Simulation summary

Ca₃Ge₃V₂O₁₂ garnet by r2SCAN meta-GGA (remark: the magnetic order is undecided) -> maximum local magnetic moment 1.54 Bohr magnetons, Js 0.05 T
TiW5 [P4/mmm], no spin by r2SCAN meta-GGA -> enthalpy of formation -0.04 eV atom⁻¹
strontium oxide SrO₂ [C2] by r2SCAN meta-GGA -> enthalpy of formation -1.87 eV atom⁻¹ [experimental value: SrO2 (I4/mmm): formation enthalpy -153.6 kcal/mol (298 K)]
Ba₂SiSb₆ [C2/c] by r2SCAN meta-GGA -> net spin moment 0.00 μ_B/atom
ZrAuGa [F-43m] by r2SCAN meta-GGA -> calculated band gap 0.79 eV
NaSbN₂ [I-42d] by r2SCAN meta-GGA -> crystal density 4.65 g/cm^3, energy above the lowest-energy combination of other phases 301 meV per atom, cohesive energy 3.24 eV atom⁻¹
MnTaN2 [Cm] by r2SCAN meta-GGA (remark: the magnetic order is undecided) -> maximum local magnetic moment 3.60 Bohr magnetons, Js 1.13 T, abs((N_↑ − N_↓)/(N_↑ + N_↓)) at EF 86 %
RuWO₄N [C2] by r²SCAN+rVV10 -> volume per atom 10.9 Å^3/atom
V₂Al intermetallic [I4/mmm] by r2SCAN meta-GGA -> volume per atom 14.1 Å^3/atom
cobalt hafnium sulfide CoHfS₃ [C2/m] by r²SCAN+rVV10 -> volume per atom 20.5 Å^3/atom
ScSn₂SbS₆ [P1] by DD-RSH-CAM with spin-orbit coupling -> calculated band gap 1.56 eV
iron cobalt boride FeCoB [Fmmm], (101) facet by DFT (PBEsol) -> surface energy σ 3.01 J/m²
rubidium silver iron fluoride RbAgFeF₆ [Imma] by r2SCAN meta-GGA -> maximum local magnetic moment 3.89 Bohr magnetons, Js 0.00 T, E(lowest non-FM order) − E(FM) -139 meV per magnetic atom
YMn₂Fe₂Al₈ intermetallic [Fmmm] by r2SCAN meta-GGA -> volume per atom 15.1 Å^3/atom
Ta8Sn [P-3m1] by r2SCAN meta-GGA -> net spin moment 0.00 μ_B/atom
Fe₂TeSe₃ [Pm] by r²SCAN+rVV10 -> enthalpy of formation -0.24 eV atom⁻¹
chromium silicide Cr₅Si₃ [P6₃/mcm] by DFT (PBEsol) -> net spin moment 0.00 μ_B/atom
calcium cobalt oxide CaCo₂O₄ [P4₁22] by r2SCAN meta-GGA -> enthalpy of formation -1.82 eV atom⁻¹
beryllium boride BeB₂ [F-43m] by HSE06 hybrid DFT -> calculated band gap 1.50 eV
CuBS₂ [P-4m2] by HSE06 hybrid DFT -> calculated minimum direct band gap 1.90 eV [experimental value: CuBS2 (I-42d): band gap 3.61 eV (powder, UV-Vis diffuse reflectance)]
AgCu2AsS4 [I-4], (110) surface by r²SCAN+rVV10 (remark: may be polar) -> surface energy σ 0.48 J/m²
K₂Nd₂OTe₂ [I4/mmm] by r2SCAN meta-GGA (remark: 4f moments left out; the magnetic order is undecided) -> maximum local magnetic moment 0.07 Bohr magnetons, Js 0.03 T, abs((N_↑ − N_↓)/(N_↑ + N_↓)) at EF 10 %
SrGa₂As₂O₇ [R32] by r2SCAN meta-GGA -> incompressibility 68 GPa
SrGePN₃ [C2] by r2SCAN meta-GGA -> calculated minimum direct band gap 2.57 eV